[MACE-MPA-0 (machine-learned potential)] cubic LaAlO₃ in Pm3̄m, on the lattice of YAlO3 (remark: without LO-TO splitting): maximum zone-center phonon frequency (no LO-TO splitting) = 731 1/cm
[MACE-MPA-0 (machine-learned potential)] YLuTa₂O₈ in P2 (remark: without LO-TO splitting): maximum zone-center phonon frequency (no LO-TO splitting) = 783 1/cm
[PET-MAD-S 1.6 (machine-learned potential)] W₂MoN₃ in P6̄m2 (remark: without LO-TO splitting): maximum zone-center phonon frequency (no LO-TO splitting) = 483 1/cm
[GGA-PBEsol] NaTl-type LiZn in Fd-3m (remark: without LO-TO splitting): maximum zone-center phonon frequency (no LO-TO splitting) = 419 1/cm
[MACE-MPA-0 (machine-learned potential)] Ti3Ta2Co4Cu in P4mm (remark: doubtful: it relaxed to a cell whose proportions differ from the given one's by over 8%; without LO-TO splitting): maximum zone-center phonon frequency (no LO-TO splitting) = 284 1/cm
[GGA-PBE] ordered AlSe₀.₅S₀.₅, 2D sheet, -1% biaxial strain in its plane (remark: without LO-TO splitting): maximum zone-center phonon frequency (no LO-TO splitting) = 471 1/cm
[GGA-PBE] Ga4P3As in Amm2, at 3 GPa (remark: without LO-TO splitting): maximum zone-center phonon frequency (no LO-TO splitting) = 360 1/cm
[MACE-MPA-0+D3(BJ) (machine-learned potential)] MgPbZnS₃ in Imm2 (remark: without LO-TO splitting): maximum zone-center phonon frequency (no LO-TO splitting) = 279 1/cm
[PET-OMAD-S (machine-learned potential)] Sc₄In₃N₇ in R3m (remark: without LO-TO splitting): maximum zone-center phonon frequency (no LO-TO splitting) = 631 1/cm
[GGA-PBEsol] rock-salt PbSe in Fm3̄m (remark: without LO-TO splitting): maximum zone-center phonon frequency (no LO-TO splitting) = 50 1/cm [experiment: zone-centre TO phonon 5.4 meV (far-infrared reflection)]
[PET-OMAD-S (machine-learned potential)] WMoS6 in P4mm (remark: without LO-TO splitting): maximum zone-center phonon frequency (no LO-TO splitting) = 528 1/cm
[GGA-PBEsol] Ba₂ZrPbO₆ in I4/m, -0.8% biaxial strain in the (001) plane (remark: without LO-TO splitting): maximum zone-center phonon frequency (no LO-TO splitting) = 728 1/cm
[SevenNet-l3i5 (machine-learned potential)] Sr₂MgB₂Se₆ in C2/m (remark: without LO-TO splitting): maximum zone-center phonon frequency (no LO-TO splitting) = 759 1/cm
[GGA-PBEsol] cubic spinel ZnGa₂O₄ (remark: without LO-TO splitting): maximum zone-center phonon frequency (no LO-TO splitting) = 682 1/cm [experiment: highest zone-centre phonon 706 cm⁻¹ (powder, Raman)]
[rev-vdW-DF2] 1T-TiTe₂ in P3̄m1, -1.6% biaxial strain in the (0001) plane (remark: without LO-TO splitting): maximum zone-center phonon frequency (no LO-TO splitting) = 275 1/cm
[SevenNet-l3i5 (machine-learned potential)] Ru4SiPd in P-6m2 (remark: without LO-TO splitting): maximum zone-center phonon frequency (no LO-TO splitting) = 259 1/cm